Computed values

We ran r2SCAN meta-GGA on CuPSe (Pmn21) (remark: without LO-TO splitting) and found that its ω_max(Γ) is 393 cm-1. When CaLaZnCu (P3m1) is calculated with PET-OMat-S (machine-learned potential), the lowest zone-center optical phonon frequency (negative if imaginary) is 70.73 cm-1. When SrPd2Al (P63/mmc) is calculated with DFT (PBEsol) (remark: without LO-TO splitting), the ω_max(Γ) is 302 cm-1. When ordered Mg0.5Zn0.5InF3 (Fm-3m) is calculated with r2SCAN meta-GGA, the harmonic mean of the directional hole effective masses is 1.458 m_e. We ran revPBE0 on chalcopyrite ZnGeSb2 (I-42d) (+1.5% biaxial strain in the (001) plane) and found that its ΔE vs. the undeformed cell is 4.289 meV atom⁻¹ and its direction-averaged in-plane stress σ_ip (positive for tension) is 1.326 GPa. We ran DFT (PBEsol) on Si2Ge3C (Imm2) (+1% biaxial strain in the (001) plane, other dimensions held) (remark: without LO-TO splitting) and found that its ω_max(Γ) is 631 cm-1. When Sc3Pd2Al3Si (P-62m) is calculated with optB88-vdW, the formation energy is -0.77 eV atom⁻¹. We ran r2SCAN+D3(BJ) on GaCl2Br (C2/m) (at 6 GPa) and found that its unit-cell edge length a is 11.01 Å, its b is 6.318 Å, its unit cell dimension c is 6.563 Å, its ρ is 3.892 g/cm^3, its minimum first-shell coordination distance d_min of Br is 2.246 Å and its maximum distance from Br to its first-shell neighbors is 2.246 Å. We ran r2SCAN meta-GGA on Ni2AuIn (P4/mmm) (remark: without LO-TO splitting) and found that its ω_max(Γ) is 224 cm-1. When ordered YAgTe1.5Se0.5 (Cm) is calculated with PET-MAD-S 1.6 (machine-learned potential), the cell volume per atom is 28.4 Å³/atom. We ran HSE06 hybrid DFT on TiRhSi (P63/mmc) and found that its bulk modulus B_0 is 210 GPa. When MoMn2Al (Fm-3m) is calculated with vdW-DF2, the electronic density of states near the Fermi level (within about 0.2 eV) is 0.860 states/eV per atom, the average v_F is 2.185 10⁵ m/s, the electron spin polarization in an energy window around E_F is -77.84 % and the maximum spin magnetic moment on a single atom is 0.641 Bohr magnetons. When K2CaCdSb2 (P-4m2) (-1.2% uniaxial strain along [100]) is calculated with DFT (PBEsol) (remark: without LO-TO splitting), the ω_max(Γ) is 211 cm-1. When YGaSe2 (Pm) is calculated with DFT (PBEsol), the formation energy is -1.32 eV atom⁻¹. When ScZn3 (Fm-3m) is calculated with DFT-LDA, the cell volume per atom is 14.6 Å³/atom. We ran r2SCAN meta-GGA on NaAl2BiO6 (R3) (on the lattice of NaTi2BiO6) and found that its calculated minimum direct band gap is 0.970 eV. We ran TPSS on ordered Rb0.5Na0.5MgSb (P4mm) (on the lattice of RbNaMg2As2) and found that its calculated minimum direct band gap is 1.212 eV. When ordered Ga0.75Al0.25P0.25Sb0.75 (Cm) (-1% biaxial strain in the (010) plane) is calculated with PET-OMat-S (machine-learned potential), the ΔE vs. the undeformed cell is 1.960 meV atom⁻¹ and the direction-averaged in-plane stress σ_ip (positive for tension) is -1.129 GPa. When Ti2CoAl3 (R-3m) is calculated with HSE06 hybrid DFT, the formation energy is -0.35 eV atom⁻¹. We ran WC on Sc4Al3 (P6/mmm) and found that its electronic density of states near the Fermi level (within about 0.2 eV) is 1.288 states/eV per atom. When In2S3 (C2/m) is calculated with r2SCAN meta-GGA, the cell volume per atom is 23.2 Å³/atom. In experiments on In2S3 (R-3c), the volume is 21.83 Å³/atom (diffraction). When TaNb2Mo3 (P4/mmm) (on the lattice of TaW2Mo3) is calculated with DFT (PBEsol), the phonon-limited basal-plane resistivity at room temperature is 3.837 μΩ-cm, the e-ph resistivity at room temperature (I ∥ c) is 4.607 μΩ-cm, the e-ph coupling constant is 0.267 and the electronic mean free path at room temperature is 16.73 nm. We ran HSE06 hybrid DFT on YSc2AlN4 (Pmmm) and found that its formation energy is -1.69 eV atom⁻¹. When Nb3Ru6InGa2 (Immm) is calculated with r2SCAN meta-GGA, the formation energy is -0.51 eV atom⁻¹.